DFT results

When Ta2AsP [Imm2] (+0.75% uniaxial strain along [100]) is calculated with PET-MAD-S 1.6 (machine-learned potential), the volume is 16.6 Å³ per atom.

When Ge2Si3 [C2/m] is calculated with PBEsol, the volume is 21.2 Å³ per atom.

We ran PBE on Ir3NiSi8 [Pmmm] and found that its volume is 15.0 Å³ per atom.

When ζ′-Ag2Ga is calculated with r2SCAN, the volume is 16.7 Å³ per atom.

When AlB3N2P2 [P3m1] (-1.2% biaxial strain in the (0001) plane) is calculated with GFN1-xTB (tight binding), the volume is 10.6 Å³ per atom.

When ZrTaCN [P4/mmm] is calculated with PBEsol, the volume is 11.4 Å³ per atom.

When Ga5AlAs5Sb [P3m1] is calculated with PBEsol, the volume is 23.7 Å³ per atom.

When Zn2SSe [P-4m2] (+2.4% uniaxial strain along [001]) is calculated with PET-OMat-S (machine-learned potential), the volume is 22.0 Å³ per atom.

We ran Stillinger-Weber (force field) on CdTe [P6422] (+1% uniaxial strain along [0001]) and found that its volume is 32.6 Å³ per atom. Measurements on unstrained CdTe (F-43m) find a volume of 34.01 Å³/atom (diffraction).

When Li3PS4 [I-42m] (at 5 GPa) is calculated with PBE, the volume is 17.8 Å³ per atom.

We ran PBE+U on VFe4ZnO8 [Imm2] and found that its volume is 11.2 Å³ per atom.

When NbW2Mo [C2/m] (C2/m order with 44% unlike pairs) is calculated with PBEsol, the volume is 16.0 Å³ per atom.

When Ba3Sn2O7 [I4/mmm] is calculated with PBEsol, the volume is 15.4 Å³ per atom.

We ran PBE on Au4MnO4 [I-42m] (-1.5% uniaxial strain along [001]) and found that its volume is 16.3 Å³ per atom.

When Sr2RuO2S2 [Imm2] is calculated with vdW-DF-C09, the volume is 18.0 Å³ per atom.

We ran GFN1-xTB (tight binding) on GaN [P-6m2] and found that its volume is 11.7 Å³ per atom. In the lab, GaN (P63mc) shows a volume of 11.52 Å³/atom (diffraction).